DFT results

formula, symmetry, case, theory, remark, calculated smallest direct gap [eV], measured
corundum-type In2O3, R-3c, "(0001) surface, 14.6 Å film", GGA-PBEsol, -, 1.243, "bulk In2O3 (Ia-3): band gap 2.95 eV (ceramic, diffuse reflectance)"
tetragonal SnO, -, "two-dimensional structure, 1 layer thick", optB88-vdW, -, 3.098, bulk SnO (P4/nmm): smallest direct gap 2.27 eV
Zn2SSe, R3m, "(11-20) surface, 3.9 Å film", GGA-PBE, -, 2.663, -
Br1 Cl5 K6, P2/m, -, HSE, -, 5.935, -
Cd2 Te3 Zn1, P3m1, "(11-20) surface plane, 4.6 Å thin film", HSE06@PBE, -, 2.722, -
SnSi3C4, P3m1, -, HSE, -, 3.616, -
wurtzite MgSe, -, "(11-20) surface plane, 4.2 Å thin film", HSE06@PBE, -, 4.171, "bulk MgSe (zinc blende, F-43m): band gap 4.05 eV (300 K)"
zinc-blende TiC, -, "(110) surface plane, 8.3 Å thin film", HSE, "doubtful: the step to a band edge, which was taken from another method's bands, may not hold here", 0.908, -
Ag1 F1 Se1 Sr1, P4/nmm, "(100) surface plane, 10.5 Å thin film", HSE06@PBE, -, 1.561, -
ordered Ga0.4Al0.6P0.6As0.4, Imm2, "(100) surface plane, 4.0 Å thin film", PBE0@PBE, -, 3.425, -
orthorhombic ZnSiN2, Pna21, "(010) surface plane, 9.5 Å thin film", RPBE, -, 2.658, -
Hf1 O4 Si1, Cmmm, "(010) surface plane, 9.8 Å thin film", GGA-PBEsol, -, 1.246, -
K2BiSbTe4, C2/m, -, GGA-PBEsol, -, 1.249, -
ordered Si0.5Ge0.5, R-3m, "(11-20) surface plane, film thickness: 5.9 Å, termination: H", HSE06@PBE, -, 2.130, -
baddeleyite-type NbNO, -, "(010) surface plane, 7.5 Å thin film", r²SCAN, -, 1.104, NbNO (P21/c): band gap 2.1 eV (film)
MgZnTe2, P3m1, -, GGA-PBEsol, -, 1.141, -
wurtzite AlAs, -, -, HSE, -, 2.527, "AlAs (zinc blende, F-43m): smallest direct gap 2.9 eV (photoresponse of surface barrier contact)"
B1 LiCl, -, "(110) surface plane, 20.0 Å thin film", PBE+D3(BJ), -, 5.193, "bulk LiCl (rock salt, Fm-3m): band gap 9.4 eV (mostly low-temperature values)"
Ga1 In1 Te5, I-4, "(100) surface plane, 7.9 Å thin film", HSE06@PBE, -, 1.884, -
ordered PbS0.5Se0.5, R3m, -, TPSS, -, 0.200, "PbS0.5Se0.5 (alloy, Fm-3m): band gap 0.33 eV (300 K)"
Hg1 Te1, F-43m, "(110) surface plane, 7.1 Å thin film", GGA-PBE, -, 0.693, bulk Hg1 Te1 (F-43m): band gap 0.0 eV (300 K)
Hf1 S4 Sn1, Imma, -, HSE06@PBE, -, 1.168, -
alpha-GeSe, Pnma, -, LDA, -, 0.570, "smallest direct gap 1.15 eV (single crystal, room-temperature absorption)"
Zn6SSe5, Cm, "(010) surface, 6.0 Å film", GLLB-SC, -, 3.540, -